DFT results

DFT (PBEsol) gives iron palladium (space group R-3m, no. 166) a crystal density of 10.13 g/cm^3, an avg. NN distance rNN of 2.644 Å, an a-axis length of 2.675 Å, a lattice constant c of 12.88 Å and a shortest Pd nearest-neighbor distance of 2.644 Å.
r2SCAN meta-GGA gives Al1 Cu2 Nb1 (space group Fm-3m, no. 225) a crystal density of 7.354 g/cm^3, an avg. NN distance rNN of 2.626 Å, an a-axis length of 6.065 Å and a mean bond length between the Cu site and its 8 nearest neighbours of 2.626 Å.
r2SCAN meta-GGA predicts that Ga2 Pd3 Sn1 Sr3 (space group Cm, no. 8) has a crystal density of 6.619 g/cm^3, an avg. NN distance rNN of 2.783 Å, an a-axis length of 14.70 Å, a b lattice parameter of 8.838 Å, a lattice constant c of 7.535 Å and an angle between the a and c axes of the conventional cell of 120.5 degrees.
r2SCAN meta-GGA gives Cd2 Se1 Sn2 Te3 (space group R-3m, no. 166) a crystal density of 6.665 g/cm^3, an avg. NN distance rNN of 3.040 Å, an a-axis length of 4.338 Å, a lattice constant c of 42.38 Å and a mean bond length between the Cd site and its 6 nearest neighbours of 2.991 Å.
DFT (PBEsol) predicts that Cd2 In1 Li1 Se4 (space group I-42m, no. 121) has a crystal density of 5.081 g/cm^3, an avg. NN distance rNN of 2.567 Å, an a-axis length of 6.030 Å, a lattice constant c of 11.91 Å and a mean bond length between the Li site and its 4 nearest neighbours of 2.534 Å.
r2SCAN meta-GGA gives Mo4 Nb2 Ti3 (space group P-3m1, no. 164) a crystal density of 8.049 g/cm^3, an avg. NN distance rNN of 2.633 Å, an a-axis length of 4.548 Å, a lattice constant c of 8.215 Å and an avg. 1NN shell distance (Ti site) of 2.919 Å.
DFT (PBEsol) predicts that Ti8 V1 (space group I4/mmm, no. 139) has a crystal density of 4.971 g/cm^3, an avg. NN distance rNN of 2.699 Å, an a-axis length of 9.497 Å, a lattice constant c of 3.214 Å and an avg. 1NN shell distance (Ti site) of 2.874 Å.
DFT (PBEsol) gives WMn2Zn (space group P4/mmm) a crystal density of 11.88 g/cm^3, an avg. NN distance rNN of 2.536 Å, an a-axis length of 3.001 Å, a lattice constant c of 5.574 Å and a mean bond length between the Mn site and its 12 nearest neighbours of 2.657 Å.
r2SCAN meta-GGA predicts that K2 Nb1 O6 Ta1 (space group P4/mmm, no. 123) has a crystal density of 5.842 g/cm^3, an avg. NN distance rNN of 2.161 Å, an a-axis length of 3.993 Å, a lattice constant c of 7.987 Å and a shortest Nb nearest-neighbor distance of 1.997 Å.
r2SCAN meta-GGA predicts that Ag1 Pt5 (space group Cmmm, no. 65) has a crystal density of 19.28 g/cm^3, an avg. NN distance rNN of 2.777 Å, an a-axis length of 3.981 Å, a b lattice parameter of 11.94 Å, a lattice constant c of 3.925 Å and a mean bond length between the Ag site and its 12 nearest neighbours of 2.805 Å.
r2SCAN meta-GGA predicts that IrCoGe2Si2 (space group R-3m) has a crystal density of 8.435 g/cm^3, an avg. NN distance rNN of 2.358 Å, an a-axis length of 3.902 Å, a lattice constant c of 20.27 Å and a mean bond length between the Co site and its 8 nearest neighbours of 2.354 Å.
DFT (PBEsol) gives Cr1 Cu3 (space group I4/mmm, no. 139) a crystal density of 8.380 g/cm^3, an avg. NN distance rNN of 2.551 Å, an a-axis length of 3.697 Å, a lattice constant c of 7.034 Å and a mean bond length between the Cu site and its 12 nearest neighbours of 2.572 Å.
DFT (PBEsol) gives Ag1 Au1 In1 Ni1 (space group P3m1, no. 156) a crystal density of 12.06 g/cm^3, an avg. NN distance rNN of 2.673 Å, an a-axis length of 2.973 Å, a lattice constant c of 8.604 Å and a mean bond length between the In site and its 3 nearest neighbours of 2.590 Å.
DFT (PBEsol) gives Ag2 Co1 Ni3 (space group P3m1, no. 156) a crystal density of 9.912 g/cm^3, an avg. NN distance rNN of 2.493 Å, an a-axis length of 2.622 Å, a lattice constant c of 12.69 Å and a mean bond length between the Ag site and its 12 nearest neighbours of 2.718 Å.
rVV10 gives Se5 Sn1 Te3 W3 (space group P3m1, no. 156) a crystal density of 7.969 g/cm^3, an avg. NN distance rNN of 2.723 Å, an a-axis length of 3.501 Å, a lattice constant c of 28.42 Å and a mean bond length between the Sn site and its 6 nearest neighbours of 3.107 Å.
DFT (PBEsol) predicts that Nb8 Ru3 Zn1 (space group P4/mmm, no. 123) has a crystal density of 9.488 g/cm^3, an avg. NN distance rNN of 2.741 Å, an a-axis length of 3.217 Å, a lattice constant c of 18.80 Å and an avg. 1NN shell distance (Nb site) of 2.944 Å.
r2SCAN meta-GGA gives Ca2 Hg1 I2 O2 (space group C2/m, no. 12) a crystal density of 5.512 g/cm^3, an avg. NN distance rNN of 2.499 Å, an a-axis length of 11.94 Å, a b lattice parameter of 4.032 Å, a lattice constant c of 8.542 Å and an angle between the a and c axes of the conventional cell of 123.9 degrees.
r2SCAN meta-GGA gives Cd2 Pb1 (space group Fm-3m, no. 225) a crystal density of 8.248 g/cm^3, an avg. NN distance rNN of 3.046 Å, an a-axis length of 7.033 Å and a mean bond length between the Cd site and its 4 nearest neighbours of 3.046 Å.
DFT (PBEsol) predicts that Al1 Lu1 Se4 Zn1 (space group I-4, no. 82) (remark: doubtful) has a crystal density of 5.247 g/cm^3, an a-axis length of 6.073 Å and a lattice constant c of 10.01 Å.
r2SCAN meta-GGA predicts that LaCu3As2 (space group P-3m1) has a crystal density of 7.629 g/cm^3, an avg. NN distance rNN of 2.596 Å, an a-axis length of 4.157 Å, a lattice constant c of 6.970 Å and a mean bond length between the As site and its 10 nearest neighbours of 2.787 Å.
DFT (PBEsol) gives Hg3 Mg2 Te5 (space group R-3m, no. 166) a crystal density of 7.948 g/cm^3, an avg. NN distance rNN of 2.977 Å, an a-axis length of 4.229 Å, a lattice constant c of 52.14 Å and a mean bond length between the Mg site and its 6 nearest neighbours of 2.957 Å.
r2SCAN meta-GGA gives Ge1 Sn1 (space group P6_3mc, no. 186) a crystal density of 5.526 g/cm^3, an avg. NN distance rNN of 2.649 Å, an a-axis length of 4.318 Å, a lattice constant c of 7.120 Å and a shortest Sn nearest-neighbor distance of 2.649 Å.
r2SCAN+D3(BJ) gives Pt1 S3 Se1 Zr1 (space group Cm, no. 8) a crystal density of 6.097 g/cm^3, an avg. NN distance rNN of 2.454 Å, an a-axis length of 23.60 Å, a b lattice parameter of 3.633 Å, a lattice constant c of 6.010 Å and an angle between the a and c axes of the conventional cell of 102.6 degrees.
r2SCAN meta-GGA predicts that N4 Sc2 Sn1 Zn1 (space group Pm, no. 6) has a crystal density of 4.886 g/cm^3, an avg. NN distance rNN of 2.056 Å, an a-axis length of 5.344 Å, a b lattice parameter of 3.475 Å, a lattice constant c of 6.040 Å and an angle between the a and c axes of the conventional cell of 90.07 degrees.
r2SCAN meta-GGA predicts that BaCdMnZn2As2O2 (space group I4mm) has a crystal density of 6.400 g/cm^3, an avg. NN distance rNN of 2.404 Å, an a-axis length of 4.072 Å, a lattice constant c of 19.32 Å and a mean bond length between the Cd site and its 4 nearest neighbours of 2.604 Å.
r2SCAN meta-GGA gives Ga1 In4 Sb5 (space group R-3m, no. 166) a crystal density of 6.919 g/cm^3, an avg. NN distance rNN of 2.988 Å, an a-axis length of 4.270 Å, a lattice constant c of 51.87 Å and a mean bond length between the Sb site and its 6 nearest neighbours of 3.013 Å.
r2SCAN meta-GGA gives Ag1 Au2 Cs1 Se2 (space group C2/m, no. 12) (C2/m ordering, 33% unlike pairs) a crystal density of 6.841 g/cm^3, an avg. NN distance rNN of 2.676 Å, an a-axis length of 15.68 Å, a b lattice parameter of 6.104 Å, a lattice constant c of 10.95 Å and an angle between the a and c axes of the conventional cell of 132.7 degrees.
r2SCAN+D3(BJ) predicts that C5H5NTe3 (space group P-1, no. 2) has a crystal density of 3.691 g/cm^3, an avg. NN distance rNN of 1.398 Å, an a-axis length of 4.431 Å, a b lattice parameter of 7.211 Å, a lattice constant c of 13.60 Å and an avg. 1NN shell distance (Te site) of 1.971 Å.
HSE06 hybrid DFT predicts that Cd1 Pb3 Se8 Zn4 (space group P3m1, no. 156) has a crystal density of 5.829 g/cm^3, an avg. NN distance rNN of 2.605 Å, an a-axis length of 4.153 Å, a lattice constant c of 31.03 Å and a mean bond length between the Pb site and its 4 nearest neighbours of 2.948 Å.
r2SCAN meta-GGA gives B2 VRu (space group Pm-3m) a crystal density of 9.441 g/cm^3, an avg. NN distance rNN of 2.590 Å, an a-axis length of 2.990 Å and a mean bond length between the Ru site and its 12 nearest neighbours of 2.723 Å. In experiments on it, a = 2.99 Å (diffraction).
r2SCAN meta-GGA gives Sr1 Te6 Zn5 (space group C2/m, no. 12) a crystal density of 5.948 g/cm^3, an avg. NN distance rNN of 2.737 Å, an a-axis length of 7.321 Å, a b lattice parameter of 12.88 Å, a lattice constant c of 7.325 Å and an angle between the a and c axes of the conventional cell of 107.4 degrees.
r2SCAN meta-GGA predicts that Sr2Cu2SnGe3 (space group Amm2) has a crystal density of 6.048 g/cm^3, an avg. NN distance rNN of 2.694 Å, an a-axis length of 4.304 Å, a b lattice parameter of 4.466 Å, a lattice constant c of 18.25 Å and a mean bond length between the Sn site and its 3 nearest neighbours of 2.650 Å.